Computed values

Crystal, Symmetry, Theory, Result, lab value
marcasite-type FeSe2, -, DFT (r2SCAN), volume 16.4 Å³ per atom, volume = 16.58 Å³/atom (diffraction)
PbSc3(BO3)4, R32, DFT (r2SCAN), nearest-neighbour B–O distance 1.37 Å; nearest-neighbour Sc–O distance 2.08 Å; nearest-neighbour Pb–O distance 2.46 Å, -
NiP3O9, Pccn, hybrid DFT (HSE06), theoretical band-gap energy 1.96 eV, -
AgCrTiS4, Cm, DFT (r2SCAN), m_e* along b 0.36 m0; m_e* at 22° from [101] 0.88 m0; effective electron mass at 22° to the c direction 17 m0, -
Cr2NiRu, P4/mmm, DFT (r2SCAN), resistivity–mean free path product along the worst axis 6.86 ×10⁻¹⁶ Ω m², -
MgPd2Cu, I4/mmm, DFT (r2SCAN), average interband ε₂ between 800 and 2500 nm 34, -
Ba8RhAg6, R-3, DFT (r2SCAN), volume 39.4 Å³ per atom, -
Ca3Ga4O9, Cmm2, DFT (r2SCAN), average Bader volume per Ca atom 12.4 Å3; average Bader volume per Ga atom 8.9 Å3; average Bader volume per O atom 15.6 Å3, -
Sc2Mn3Si4, P21/c, DFT (r2SCAN), elastic modulus c11 168 GPa; elastic modulus c12 42.7 GPa; elastic modulus c13 34.4 GPa; elastic modulus c22 170 GPa; elastic modulus c23 34.9 GPa; elastic modulus c33 248 GPa, -
LiY2MnS5, Cmc21, DFT (r2SCAN), energy above the convex hull 38 meV atom⁻¹; cohesive energy 4.92 eV/atom; ρ 3.80 g/cm3, -
Cs2SrCd2S4, C2/m, r2SCAN+rVV10, electron effective mass 0.32 m0, -
Tl3ScF6, Fm-3m, DFT (r2SCAN), formation enthalpy -2.82 eV/atom, -